cesium hexachlorotungstate(IV), (110) thin film, ≈7 Å thick, Cl → F substitution at the outermost Cl sites by PBEsol → electron work function 3.35 eV
GeSi5N8 (Pm), neutral Ge interstitial, 28-atom cell, from the pure elements by PBE → defect formation enthalpy ΔHf 5.73 eV
Ga3InAs3Sb(010) slab (Cm), 6.3-Å-thick slab by WC (remark: doubtful: it includes the strain energy of another functional's geometry) → specific surface energy 0.59 J m⁻²
Heusler LiPd2Ga (Fm-3m), neutral Ga vacancy, 32-atom cell, from the pure elements by LAK (remark: doubtful: it includes the strain energy of another functional's geometry) → defect formation enthalpy ΔHf 1.28 eV
TaCrS4 (P-6m2) by vdW-DF → DOS near EF (about ±0.4 eV) 0.438 states/eV per atom
half-Heusler MgLiAs, neutral Mg-on-Li antisite defect, 48-atom supercell by r²SCAN (remark: doubtful: the moment doesn't fit the electron count, so bands are partly filled on this k-mesh) → net spin magnetization integrated over the cell 0.776 Bohr magnetons, maximum local spin moment 0.004 Bohr magnetons
PtCoGeSi (Pmn21) by r²SCAN+rVV10 (remark: doubtful: it includes the strain energy of another functional's geometry) → ΔEf -0.44 eV/atom
WGeSi (I4mm), neutral Ge-on-W antisite, 27-atom cell by PBE → DOS near EF (about ±0.4 eV) 0.246 states/eV per atom
wurtzite GaN (P63mc), (10-10) surface, 5.5 Å film by WC → EA 4.21 eV; vs experimental value: electron affinity 4.06 eV ((10-10) face, scanning tunnelling spectroscopy in vacuum)
rosiaite-type calcium metaantimonate(11-20) slab, 7.9-Å-thick slab by r²SCAN → EA 5.32 eV
AlCuPt2 (P4/mmm), Ag-on-Pt substitution, 1 in every 16 substituted by LDA → DOS near EF (about ±0.4 eV) 0.199 states/eV per atom
Ga2ZnP2I2, nanosheet by PBE → average in-plane Young's modulus of the sheet 20.01 N/m